Computed values

| Crystal | Space group | System | Method | Remark | Result | lab value |
|---|---|---|---|---|---|---|
| CdBeZn2S4 | R3m | - | r2SCAN | doubtful | average lattice thermal conductivity at 300 K 6.645 W m⁻¹ K⁻¹; c-axis component of the lattice thermal conductivity tensor at 300 K 4.451 W m⁻¹ K⁻¹; isotopically pure lattice thermal conductivity κ_pure at 300 K, averaged over x, y and z 6.939 W m⁻¹ K⁻¹ | - |
| SnPbSi2O8 | Cmm2 | - | PBEsol | doubtful: two programs disagree under PBEsol | average lattice thermal conductivity at 300 K 7.836 W m⁻¹ K⁻¹; isotopically pure lattice thermal conductivity κ_pure at 300 K, averaged over x, y and z 7.890 W m⁻¹ K⁻¹ | - |
| TiGe3O8 | C222 | - | PBEsol | - | average lattice thermal conductivity at 300 K 18.12 W m⁻¹ K⁻¹; isotopically pure lattice thermal conductivity κ_pure at 300 K, averaged over x, y and z 18.44 W m⁻¹ K⁻¹ | - |
| cubic CaF2 | - | shear strain of +1.12% between the [001] and [110] directions | PET-OMAD-S (machine-learned potential) | - | average lattice thermal conductivity at 300 K 8.828 W m⁻¹ K⁻¹; isotopically pure lattice thermal conductivity κ_pure at 300 K, averaged over x, y and z 8.870 W m⁻¹ K⁻¹ | unstrained CaF2 (fluorite, Fm-3m): thermal conductivity 9.71 W/(m K) |
| MgCd2Hg2Se5 | Imm2 | - | r2SCAN | doubtful | average lattice thermal conductivity at 300 K 0.993 W m⁻¹ K⁻¹ | - |
| HfSiO4 | I41/amd | (001)-plane biaxial strain: +3% | PET-OMat-S+D3(BJ) (machine-learned potential) | - | average lattice thermal conductivity at 300 K 13.67 W m⁻¹ K⁻¹; κ_ph(300 K) perpendicular to the c axis 11.96 W m⁻¹ K⁻¹; c-axis component of the lattice thermal conductivity tensor at 300 K 17.11 W m⁻¹ K⁻¹; isotopically pure lattice thermal conductivity κ_pure at 300 K, averaged over x, y and z 13.76 W m⁻¹ K⁻¹ | unstrained HfSiO4 (I41/amd): thermal conductivity 11 W/(m K) (polycrystal, 295 K), thermal conductivity 13.3 W/(m K) (polycrystal, 97.6% dense, 303 K, laser flash and hot disk) |
| BeZnSeTe | Pmm2 | - | r2SCAN | - | average lattice thermal conductivity at 300 K 18.73 W m⁻¹ K⁻¹; isotopically pure lattice thermal conductivity κ_pure at 300 K, averaged over x, y and z 20.26 W m⁻¹ K⁻¹ | - |
| Al4P3As | P-4m2 | uniaxial [100] strain of +0.8% | PET-OMat-S (machine-learned potential) | - | average lattice thermal conductivity at 300 K 43.21 W m⁻¹ K⁻¹; κ_ph(300 K) perpendicular to the c axis 49.64 W m⁻¹ K⁻¹; c-axis component of the lattice thermal conductivity tensor at 300 K 30.35 W m⁻¹ K⁻¹; isotopically pure lattice thermal conductivity κ_pure at 300 K, averaged over x, y and z 43.21 W m⁻¹ K⁻¹ | - |
| zinc-blende ZnS | F-43m | - | PET-OMat-S (machine-learned potential) | - | average lattice thermal conductivity at 300 K 33.25 W m⁻¹ K⁻¹; isotopically pure lattice thermal conductivity κ_pure at 300 K, averaged over x, y and z 37.20 W m⁻¹ K⁻¹ | thermal conductivity 27 W/(m K) (cubic, single crystal, undoped) |
| La2TaVO8 | I-4m2 | - | PBEsol | - | average lattice thermal conductivity at 300 K 4.934 W m⁻¹ K⁻¹; κ_ph(300 K) perpendicular to the c axis 4.477 W m⁻¹ K⁻¹; c-axis component of the lattice thermal conductivity tensor at 300 K 5.848 W m⁻¹ K⁻¹; isotopically pure lattice thermal conductivity κ_pure at 300 K, averaged over x, y and z 4.936 W m⁻¹ K⁻¹ | - |
| PbGe | P63mc | - | PET-MAD-S 1.6 (machine-learned potential) | metallic, and in good metals electrons carry most of the heat; the lattice part leaves out scattering by electrons, so may be too high | average lattice thermal conductivity at 300 K 18.14 W m⁻¹ K⁻¹; κ_ph(300 K) perpendicular to the c axis 18.78 W m⁻¹ K⁻¹; c-axis component of the lattice thermal conductivity tensor at 300 K 16.85 W m⁻¹ K⁻¹; isotopically pure lattice thermal conductivity κ_pure at 300 K, averaged over x, y and z 18.54 W m⁻¹ K⁻¹ | - |
| CdZn2S3 | I-4m2 | (001)-plane biaxial strain: +1.5% | r2SCAN | - | average lattice thermal conductivity at 300 K 11.48 W m⁻¹ K⁻¹; κ_ph(300 K) perpendicular to the c axis 12.70 W m⁻¹ K⁻¹; isotopically pure lattice thermal conductivity κ_pure at 300 K, averaged over x, y and z 12.16 W m⁻¹ K⁻¹ | - |
| Al4PAs2Sb | R3m | uniaxial [0001] strain of +3% | PET-MAD-S 1.6 (machine-learned potential) | - | average lattice thermal conductivity at 300 K 30.58 W m⁻¹ K⁻¹; κ_ph(300 K) perpendicular to the c axis 37.63 W m⁻¹ K⁻¹; isotopically pure lattice thermal conductivity κ_pure at 300 K, averaged over x, y and z 30.86 W m⁻¹ K⁻¹ | - |
| sphalerite-type CdSe | - | - | PBEsol | - | average lattice thermal conductivity at 300 K 9.371 W m⁻¹ K⁻¹; isotopically pure lattice thermal conductivity κ_pure at 300 K, averaged over x, y and z 9.715 W m⁻¹ K⁻¹ | CdSe (P63mc): thermal conductivity 0.063 W/(cm K) (300 K) |
| ZrS2 | P63mc | - | PET-OMat-S+D3(BJ) (machine-learned potential) | - | average lattice thermal conductivity at 300 K 8.980 W m⁻¹ K⁻¹; κ_ph(300 K) perpendicular to the c axis 12.29 W m⁻¹ K⁻¹; c-axis component of the lattice thermal conductivity tensor at 300 K 2.360 W m⁻¹ K⁻¹; isotopically pure lattice thermal conductivity κ_pure at 300 K, averaged over x, y and z 9.129 W m⁻¹ K⁻¹ | ZrS2 (P-3m1): thermal conductivity 2.22 W/(m K) |
| PbSiS4 | I-4 | - | r2SCAN | doubtful: two programs disagree under PBEsol | average lattice thermal conductivity at 300 K 3.585 W m⁻¹ K⁻¹; κ_ph(300 K) perpendicular to the c axis 3.151 W m⁻¹ K⁻¹; isotopically pure lattice thermal conductivity κ_pure at 300 K, averaged over x, y and z 3.599 W m⁻¹ K⁻¹ | - |
| GaSb | - | - | r2SCAN | - | average lattice thermal conductivity at 300 K 37.84 W m⁻¹ K⁻¹; isotopically pure lattice thermal conductivity κ_pure at 300 K, averaged over x, y and z 38.83 W m⁻¹ K⁻¹ | thermal conductivity 40 W/(m K) (300 K) |
| CdZn3Te4 | Pmm2 | - | PET-OMat-S+D3(BJ) (machine-learned potential) | - | average lattice thermal conductivity at 300 K 6.534 W m⁻¹ K⁻¹; isotopically pure lattice thermal conductivity κ_pure at 300 K, averaged over x, y and z 6.673 W m⁻¹ K⁻¹ | - |
| Mg5ZnO6 | P-4m2 | - | r2SCAN | - | average lattice thermal conductivity at 300 K 27.48 W m⁻¹ K⁻¹; κ_ph(300 K) perpendicular to the c axis 26.32 W m⁻¹ K⁻¹; c-axis component of the lattice thermal conductivity tensor at 300 K 29.80 W m⁻¹ K⁻¹; isotopically pure lattice thermal conductivity κ_pure at 300 K, averaged over x, y and z 28.92 W m⁻¹ K⁻¹ | - |
| MgZnO2 | P3m1 | superlattice, 4/4 stacking | PBEsol | - | average lattice thermal conductivity at 300 K 28.79 W m⁻¹ K⁻¹; κ_ph(300 K) perpendicular to the c axis 36.80 W m⁻¹ K⁻¹; c-axis component of the lattice thermal conductivity tensor at 300 K 12.76 W m⁻¹ K⁻¹; isotopically pure lattice thermal conductivity κ_pure at 300 K, averaged over x, y and z 31.27 W m⁻¹ K⁻¹ | - |
| NaIrSe2 | R3m | - | r2SCAN | - | average lattice thermal conductivity at 300 K 6.006 W m⁻¹ K⁻¹; κ_ph(300 K) perpendicular to the c axis 8.315 W m⁻¹ K⁻¹; c-axis component of the lattice thermal conductivity tensor at 300 K 1.389 W m⁻¹ K⁻¹; isotopically pure lattice thermal conductivity κ_pure at 300 K, averaged over x, y and z 6.062 W m⁻¹ K⁻¹ | - |
| BaSrF4 | P4/mmm | 1 + 1 superlattice | PET-MAD-S 1.6 (machine-learned potential) | - | average lattice thermal conductivity at 300 K 5.257 W m⁻¹ K⁻¹; κ_ph(300 K) perpendicular to the c axis 5.648 W m⁻¹ K⁻¹; c-axis component of the lattice thermal conductivity tensor at 300 K 4.473 W m⁻¹ K⁻¹; isotopically pure lattice thermal conductivity κ_pure at 300 K, averaged over x, y and z 5.265 W m⁻¹ K⁻¹ | - |
| In5P3AsSb | R3m | - | r2SCAN | doubtful | average lattice thermal conductivity at 300 K 12.35 W m⁻¹ K⁻¹; c-axis component of the lattice thermal conductivity tensor at 300 K 7.918 W m⁻¹ K⁻¹; isotopically pure lattice thermal conductivity κ_pure at 300 K, averaged over x, y and z 12.38 W m⁻¹ K⁻¹ | - |
| ZnCdTe2 | P-4m2 | superlattice, 3/3 stacking | PET-OMat-S (machine-learned potential) | - | average lattice thermal conductivity at 300 K 3.933 W m⁻¹ K⁻¹; κ_ph(300 K) perpendicular to the c axis 4.293 W m⁻¹ K⁻¹; c-axis component of the lattice thermal conductivity tensor at 300 K 3.213 W m⁻¹ K⁻¹; isotopically pure lattice thermal conductivity κ_pure at 300 K, averaged over x, y and z 4.006 W m⁻¹ K⁻¹ | Cd0.5Zn0.5Te (alloy, F-43m): thermal conductivity 2.473 W/(m K) (295 K, photopyroelectric diffusivity and effusivity) |
| BaMg2N2 | P-3m1 | under 6 GPa pressure | PET-OMat-S+D3(BJ) (machine-learned potential) | - | average lattice thermal conductivity at 300 K 7.985 W m⁻¹ K⁻¹; κ_ph(300 K) perpendicular to the c axis 9.447 W m⁻¹ K⁻¹; c-axis component of the lattice thermal conductivity tensor at 300 K 5.061 W m⁻¹ K⁻¹; isotopically pure lattice thermal conductivity κ_pure at 300 K, averaged over x, y and z 8.134 W m⁻¹ K⁻¹ | - |
| In2GaAl3As6 | P-4m2 | - | PET-OMAD-S+D3(BJ) (machine-learned potential) | - | average lattice thermal conductivity at 300 K 13.13 W m⁻¹ K⁻¹; κ_ph(300 K) perpendicular to the c axis 15.20 W m⁻¹ K⁻¹; c-axis component of the lattice thermal conductivity tensor at 300 K 8.978 W m⁻¹ K⁻¹; isotopically pure lattice thermal conductivity κ_pure at 300 K, averaged over x, y and z 13.17 W m⁻¹ K⁻¹ | - |
| ZnAlAsS | R3m | - | r2SCAN | - | average lattice thermal conductivity at 300 K 16.38 W m⁻¹ K⁻¹; κ_ph(300 K) perpendicular to the c axis 16.39 W m⁻¹ K⁻¹; c-axis component of the lattice thermal conductivity tensor at 300 K 16.36 W m⁻¹ K⁻¹; isotopically pure lattice thermal conductivity κ_pure at 300 K, averaged over x, y and z 16.93 W m⁻¹ K⁻¹ | - |
| 2H-WSe2 | - | shear strain of +3% between the [11-20] and [0001] directions | PET-OMat-S+D3(BJ) (machine-learned potential) | - | average lattice thermal conductivity at 300 K 33.20 W m⁻¹ K⁻¹; κ_ph(300 K) perpendicular to the c axis 48.83 W m⁻¹ K⁻¹; c-axis component of the lattice thermal conductivity tensor at 300 K 1.960 W m⁻¹ K⁻¹; isotopically pure lattice thermal conductivity κ_pure at 300 K, averaged over x, y and z 36.03 W m⁻¹ K⁻¹ | unstrained WSe2 (P63/mmc): thermal conductivity 2.45 W/(m K) (along c, 295 K, time-domain thermoreflectance), thermal conductivity 40 W/(m K) (in the basal plane, 295 K, time-domain thermoreflectance), thermal conductivity 2.2 W/(m K) (along c, 295 K, time-domain thermoreflectance) |
| C40 CrSi2 | P6222 | - | PET-OMat-S (machine-learned potential) | - | average lattice thermal conductivity at 300 K 19.66 W m⁻¹ K⁻¹; κ_ph(300 K) perpendicular to the c axis 18.07 W m⁻¹ K⁻¹; c-axis component of the lattice thermal conductivity tensor at 300 K 22.84 W m⁻¹ K⁻¹; isotopically pure lattice thermal conductivity κ_pure at 300 K, averaged over x, y and z 20.45 W m⁻¹ K⁻¹ | thermal conductivity 6 W/(m K) (ceramic, 298 K, pressed and sintered), thermal conductivity 10.5 W/(m K) (single crystal, in the basal plane, 300 K, less the electrons' part), thermal conductivity 14.5 W/(m K) (single crystal, along c, 300 K, less the electrons' part) |
| NaInS2 | R-3m | - | PET-OMAD-S (machine-learned potential) | - | average lattice thermal conductivity at 300 K 2.591 W m⁻¹ K⁻¹; κ_ph(300 K) perpendicular to the c axis 3.049 W m⁻¹ K⁻¹; c-axis component of the lattice thermal conductivity tensor at 300 K 1.675 W m⁻¹ K⁻¹; isotopically pure lattice thermal conductivity κ_pure at 300 K, averaged over x, y and z 2.594 W m⁻¹ K⁻¹ | - |
| GeSi2 | P-3m1 | under 2 GPa pressure | PET-OMat-S (machine-learned potential) | - | average lattice thermal conductivity at 300 K 67.01 W m⁻¹ K⁻¹; κ_ph(300 K) perpendicular to the c axis 73.41 W m⁻¹ K⁻¹; c-axis component of the lattice thermal conductivity tensor at 300 K 54.22 W m⁻¹ K⁻¹; isotopically pure lattice thermal conductivity κ_pure at 300 K, averaged over x, y and z 77.30 W m⁻¹ K⁻¹ | - |
| SrZn2P2 | P-3m1 | under 12 GPa pressure | PET-MAD-S 1.6 (machine-learned potential) | - | average lattice thermal conductivity at 300 K 18.00 W m⁻¹ K⁻¹; κ_ph(300 K) perpendicular to the c axis 20.04 W m⁻¹ K⁻¹; c-axis component of the lattice thermal conductivity tensor at 300 K 13.94 W m⁻¹ K⁻¹; isotopically pure lattice thermal conductivity κ_pure at 300 K, averaged over x, y and z 19.72 W m⁻¹ K⁻¹ | - |